| Crystal | Symmetry | Case | Theory | Volume [Å³ per atom] | experimental value |
|---|---|---|---|---|---|
| tetragonal MoO$_6$Te | P4/mmm, tetragonal | pressure: 2.5 GPa | PBE+U | 13.7 | - |
| B1 BaO | - | pressure: 1 GPa | rigid-ion Morse (force field) | 20.5 | - |
| trigonal Al$_3$AsPSb | P3m1, trigonal | - | PET-OMAD-S+D3(BJ) (machine-learned potential) | 23.2 | - |
| cubic H$_6$Na$_2$Pt | Fm-3m, cubic | +2% isotropic strain within the (001) plane | DFT-PBEsol | 10.8 | - |
| monoclinic Fe$_3$Pd | C2/m, monoclinic | - | EAM (force field) | 12.6 | Fe3Pd (Pm-3m): volume = 13.91 Å³/atom (diffraction) |
| rhombohedral Mg$_5$Se$_6$Zn | R3, rhombohedral | - | DFT-PBE | 26.4 | - |
| γ-InSe | R3m, rhombohedral | +1% isotropic strain within the (0001) plane | PBE+D3(BJ) | 29.7 | - |
| trigonal MoReS$_3$Se | P3m1, trigonal | - | PBE+D3(BJ) | 17.5 | - |